Computed values

According to HSE06, the iridium germanide IrGe2 (Fm-3m, no. 225) has an atomic volume of 17.2 Å³ per atom. At the HSE06+D3 level, C2HgN2O2 (Cmce, no. 64) (at 4.5 GPa) shows an atomic volume of 13.2 Å³ per atom. At the HISS level, the vanadium selenide V3Se (I-42m, no. 121) shows an atomic volume of 13.1 Å³ per atom. At the SG4 level, the gold silicide AuSi2 (Pbca, no. 61) shows an atomic volume of 16.9 Å³ per atom. At the HSE06 level, FeCo2Ir2ZnGa2 (P4mm, no. 99) shows an atomic volume of 13.0 Å³ per atom. At the r2SCAN+D3(BJ) level, C10H8Br2F2Sb2Pt (P-1, no. 2) (biaxially strained by +2% in the (100) plane) shows an atomic volume of 13.9 Å³ per atom. At the MACE-MPA-0 (machine-learned potential) level, Y2SnGeO7 (Cm, no. 8) shows an atomic volume of 15.4 Å³ per atom. According to PET-OMat-S+D3(BJ) (machine-learned potential), C5H5Cl3Ti (P21/m, no. 11) (at 1.5 GPa) has an atomic volume of 12.7 Å³ per atom. Measurements on C5H5Cl3Ti (P21/m) at ambient pressure find a volume of 14.71 Å³/atom (296 K, diffraction). According to PBEsol, MnAgCuAl (F-43m) (+2% biaxial strain in the (001) plane) has an atomic volume of 14.1 Å³ per atom. At the PBEsol level, BaAlGeH (P3m1, no. 156) shows an atomic volume of 20.6 Å³ per atom. As measured, it has a volume of 21.32 Å³/atom (300 K, diffraction). At the r²SCAN level, the sodium zinc arsenide NaZn4As3 (R-3m, no. 166) ([11-20] axis strained uniaxially by +0.8%) shows an atomic volume of 20.3 Å³ per atom. Experiment gives unstrained NaZn4As3 (R-3m) a volume of 20.61 Å³/atom (200 K, diffraction). According to N12, the U-Rh-Ga compound URhGa (P-62m, no. 189) has an atomic volume of 18.2 Å³ per atom.